Computed values

NaAsP2S6 (R3)
functional: r2SCAN meta-GGA
density: 2.52 g/cm³
cohesive energy: 3.29 eV/atom

PbHfO3 (R3c)
functional: r2SCAN meta-GGA
remark: without LO-TO splitting
highest zone-center phonon: 807 cm-1

Cs3H(SH)2 (C2/m), gap: HSE06, wavelength: 589, thickness: 500
functional: r2SCAN+rVV10 with independent particles and HSE06's gap
spread of the onset of absorption between polarisations: 0.19 eV
absorption coefficient at 589 nm: 0.00 per μm
electronic permittivity by independent particles: 3.32
Abbe number: 21.0

rock-salt EuS
functional: r2SCAN meta-GGA
largest atomic moment: 6.79 μB
magnetisation: 1.61 T
size of the spin polarisation at Fermi level: 87 %
lead of parallel spins over the best other order: 27 meV per magnetic atom
measured: saturation magnetisation 1.558 T (0 K)

ZrCuSn (P63mc)
functional: r2SCAN meta-GGA
phonon-limited resistivity at 300 K along the best direction in r2SCAN: 21.42 μΩ cm
ratio of the highest to the lowest resistivity by direction in r2SCAN: 4.89
phonon-limited resistivity at 77 K by Ziman's formula in r2SCAN: 8.05 μΩ cm
rise of the phonon-limited resistivity with temperature at 300 K in r2SCAN: 0.35 % per K
Drude lifetime of the electrons at 300 K in r2SCAN: 13.1 fs
plasma energy in r2SCAN: 2.86 eV

iridarsenite (IrAs2) (P21/c)
functional: r2SCAN meta-GGA
static dielectric constant: 24.5

Mg3NbON3 (Pm-3m), temperature: 600, bands: hse06, doping: 21
functional: Boltzmann transport at a constant relaxation time (r2SCAN's bands fitted to HSE06's, with spin-orbit coupling)
Seebeck coefficient with 10²¹ electrons per cm³ at 600 K from the bands alone: -65 μV/K
conductivity mass with 10²¹ electrons per cm³ at 600 K: 0.30 mₑ
complexity factor with 10²¹ electrons per cm³ at 600 K: 7.2
peak power factor with electrons at 600 K for 10 fs: 62.2 μW/(cm K²)
peak power factor with electrons at 600 K for 10 fs along the best axis: 62.2 μW/(cm K²)
ratio of the best axis's peak power factor with electrons at 600 K to the worst axis's at that doping: 1.0

BiSbCl2 (C2/m)
functional: HSE06 hybrid DFT
calculated band gap: 1.03 eV

Li6PCl3 (P3m1)
functional: r2SCAN meta-GGA
density: 1.58 g/cm³
energy above competing phases: 45 meV/atom
cohesive energy: 3.19 eV/atom

Sc2Te3 (Fddd)
functional: r2SCAN+rVV10
volume: 29.7 Å³/atom
measured: volume 29.41 Å³/atom (298 K, diffraction)

Li3AlCl6 (R3)
functional: HSE06 hybrid DFT
calculated least direct gap: 6.56 eV
density: 2.24 g/cm³

RbNaAsH (P3m1)
functional: at 0 K, r2SCAN+rVV10
largest clamped Pockels coefficient r: 4.62 pm/V
largest clamped n³r: 43.1 pm/V
clamped n³r over the permittivity along the field in the best direction: 5.57 pm/V

BaPbSn2 (R-3m)
functional: r2SCAN meta-GGA
density: 7.37 g/cm³
energy above competing phases: 28 meV/atom
cohesive energy: 3.34 eV/atom
states at Fermi level: 0.44 per eV per atom

AlB2-type AgB2
functional: r2SCAN meta-GGA
volume: 10.7 Å³/atom

ScGa2Cl4F (P4/mmm)
functional: r2SCAN+rVV10
calculated Kane energy of the transition across the least direct gap: 2.83 eV

Li6MgO4 (R-3m), temperature: 300, bands: hse06, carriers: holes, doping: 19
functional: derived from HSE06 and from r2SCAN's bands fitted to HSE06's (with spin-orbit coupling)
calculated band gap with spin-orbit coupling: 6.87 eV

Sr5Mg6Hg4P10 (C2/m)
functional: r2SCAN meta-GGA
density: 4.78 g/cm³
energy above competing phases: 36 meV/atom
cohesive energy: 3.08 eV/atom

PbBi2OS3 (P4/nmm)
functional: r2SCAN+rVV10
volume: 22.7 Å³/atom

gamma-PdCl2, gap: HSE06, wavelength: 589, thickness: 500
functional: r2SCAN+rVV10 with independent particles and HSE06's gap, where absorption reaches 1 per μm
remark: by direct transitions alone, 0.64 eV above the indirect gap
photon energy at which absorption reaches 1 per μm: 2.73 eV

Yb2OF2 (P-3m1)
functional: r2SCAN meta-GGA
density: 9.50 g/cm³
cohesive energy: 5.32 eV/atom
states at Fermi level: 0.209 per eV per atom

LiNbO3-type LiTaO3
functional: at 0 K, r2SCAN
largest clamped Pockels coefficient r: 25.11 pm/V
clamped n³r in the best direction: 251.8 pm/V
largest clamped n³r over the permittivity along the field: 7.57 pm/V

CaV2O6 (C2/m)
functional: r2SCAN+rVV10
volume: 13.5 Å³/atom

Tl2MgHfS4 (C2/c)
functional: r2SCAN+rVV10
density-of-states mass of the electrons: 0.86 mₑ
electron mass in the lightest direction: 0.60 mₑ
electron mass in the heaviest direction: 0.70 mₑ
electrons' distance to the next band at their edge: 0.76 eV
density-of-states mass of the holes: 0.47 mₑ
hole mass in the lightest direction: 0.16 mₑ

MgBr2O4 (P21/c)
functional: r2SCAN meta-GGA
formation energy: -0.61 eV/atom